{"compound": "V₆AlSn", "space_group": "#123", "method": "r2SCAN meta-GGA", "bulk modulus B0 [GPa]": 132}
{"compound": "Cd2SeS", "space_group": "P3m1", "method": "HSEsol", "remark": "without LO-TO splitting", "maximum zone-center phonon frequency (no LO-TO splitting) [cm-1]": 271}
{"compound": "Zr₄Ga₂S", "space_group": "#12", "method": "r2SCAN meta-GGA", "volume per atom [Å³/atom]": 19.5}
{"compound": "LiY₄Ni₃", "space_group": "#139", "method": "r2SCAN meta-GGA", "volume per atom [Å³/atom]": 20.1}
{"compound": "AgIn₅Se₈", "space_group": "#111", "method": "r2SCAN meta-GGA", "r2SCAN-BTE phonon thermal conductivity at 300 K, maximised over all directions [W/m·K]": 2.55}
{"compound": "Y2NiMnO6", "space_group": "P21/c", "method": "r2SCAN meta-GGA", "shear modulus μ [GPa]": 93, "Young's modulus (Y) [GPa]": 240}
{"compound": "LaVN3", "space_group": "P1", "system": "(001) surface", "method": "r2SCAN meta-GGA", "surface energy γ [J/m2]": 0.90}
{"compound": "In₆WO₁₂", "space_group": "#148", "system": "compare: mixture", "method": "RPBE against the same mixture relaxed again", "E_RPBE(compound) − E_RPBE(competing-phase mixture) [meV per atom]": 67}
{"compound": "NiRhSn₄", "space_group": "#123", "method": "r2SCAN meta-GGA", "ΔHf [eV/atom]": -0.28}
{"compound": "ZnBeGe2N4", "space_group": "Pc", "method": "r2SCAN+rVV10", "theoretical smallest valence-to-conduction band separation at the same k-point [eV]": 3.06}
{"compound": "alpha-MgSO₄", "expt.": "volume = 10.96 Å³/atom (4 K, diffraction)", "method": "r2SCAN+rVV10", "volume per atom [Å³/atom]": 10.8}
{"compound": "Cu2HgSnTe3S", "space_group": "Cm", "method": "HSEsol", "volume per atom [Å³/atom]": 27.0}